Calculated properties

[HSE06] Ti₁₇Hf₅Bi₂O₄₈ (P1): formation energy = -3.05 eV atom⁻¹
[r2SCAN+U] Ta₂Ti₃Hg₂O₁₃ (C2/c): V/N = 12.5 A^3/atom
[r2SCAN] CuPt₂B (Immm): V/N = 12.4 A^3/atom
[r2SCAN] BeAgNaSiS₄ (I-4), (100) facet: ionization energy = 5.98 eV
[r2SCAN+rVV10] MgTm₂CS₂ (P-3m1), (01-12) facet, against: TiO2 (remark: 4f levels left out): ionization potential (semilocal DFT) = 4.22 eV, depth of the conduction band minimum below the vacuum level in semilocal DFT = 3.46 eV
[HSEsol] Bi₈Ba₈AtCl₃₉ (P1): formation energy = -1.73 eV atom⁻¹
[r2SCAN] LiCa2Mg2AlN4 (C2/m): ρ_calc = 2.97 g/cm^3, formation energy with respect to competing phases = 34 meV/atom, cohesive energy E_c = 4.26 eV atom⁻¹
[r2SCAN+rVV10] CoIn3 (P42/mnm): V/N = 20.2 A^3/atom; vs observed: volume 20.68 Å³/atom (diffraction)
[LDA] ZnAu₂IrZr₂ (Amm2): V/N = 17.1 A^3/atom
[r2SCAN+rVV10, averaged at 300 K] TlGa₂B₃O₉ (Cc): average effective mass of holes = 3.86 mₑ
[r2SCAN+rVV10] InAsO4 (P21/c): m*_DOS,e = 0.30 mₑ, density of states effective mass of holes m_dh = 7.79 mₑ, smallest vertical gap to the next band up among states near the conduction band edge = 2.89 eV, m*_e along the lightest axis = 0.28 mₑ, maximum directional electron effective mass = 0.32 mₑ, energy separation between the CBM and the opposite-spin conduction band edge = 0.00 eV
[r2SCAN] ZnHf (R-3m), (11-23) facet: E_surf = 1.97 J/m²
[r2SCAN] VGeSi (P3₂12): incompressibility = 164 GPa
[r2SCAN+rVV10] CaBiN (Pbcm): total magnetic moment per atom = 0.00 Bohr magnetons per atom
[r2SCAN with the RPA's correction] PrPd3Be2 (P6/mmm), neutral Pd vacancy: palladium vacancy energy E_vac with the random-phase approximation (RPA) correction = 2.87 eV
[r2SCAN] In₆Zn₄Se₁₃ (I-43m): V/N = 30.6 A^3/atom
[r2SCAN] SnCa₄Se₂S₃ (R-3m), (0001) facet: ionization energy = 5.35 eV
[r2SCAN, with a core hole] Zn₄Ir₈NaK₃Ge₈ (P4mm), element: Ge: mean Ge 3d5/2 core-level binding energy from core-hole calculations = 28.93 eV, range of Ge 3d5/2 core-level binding energies across sites = 0.33 eV
[r2SCAN] Cu₂Os₅Hf₆Li₂Sb₆ (C2), (10-1) facet: E_surf = 1.65 J/m²
[r2SCAN+rVV10] BeLiSb (F-43m): formation energy = -0.34 eV atom⁻¹
[HSE06 with spin-orbit coupling] ZnBe3Te4 (Pmn21): calculated VBM–CBM gap = 2.28 eV
[HSE06] MgNa₃P₂O₆N (C222₁): calculated VBM–CBM gap = 5.59 eV
[r2SCAN+rVV10] Pa₂CF (R-3m): V/N = 16.0 A^3/atom
[r2SCAN+rVV10] CdZn2S3 (Cc): ρ_calc = 4.46 g/cm^3, formation energy with respect to competing phases = 9 meV/atom, cohesive energy E_c = 3.22 eV atom⁻¹
[G₀W₀@r2SCAN] rutile zinc(II) fluoride: one-shot GW band gap = 8.02 eV; vs observed: band gap 7.0 eV
[HSE06] Li3Ag14IBr18 (Cm): calculated lowest direct bandgap = 1.96 eV
[r2SCAN+rVV10] Sc₂BeTe₄ (Fd-3m): ρ_calc = 5.24 g/cm^3, cohesive energy E_c = 4.31 eV atom⁻¹, electronic DOS g(E_F) = 0.04 per eV per atom
[HSE06] Li9Sr8MgGa8Al12Si2N31 (P1): calculated lowest direct bandgap = 3.49 eV, calculated band-gap energy (incl. SOC) = 3.45 eV
[r2SCAN] GdLiK₂H₆ (Fm-3m), (111) facet: ionization energy = 4.61 eV
[r2SCAN] Zr₂N (P4₂/mnm), (111) facet: WF = 3.87 eV
[r2SCAN+rVV10] ZrLu₂CaTe₆ (C2/m): formation energy = -1.44 eV atom⁻¹
[HSE06] Sn₃HfO₈ (Pmmm): calculated lowest direct bandgap = 3.19 eV, calculated band-gap energy (incl. SOC) = 3.19 eV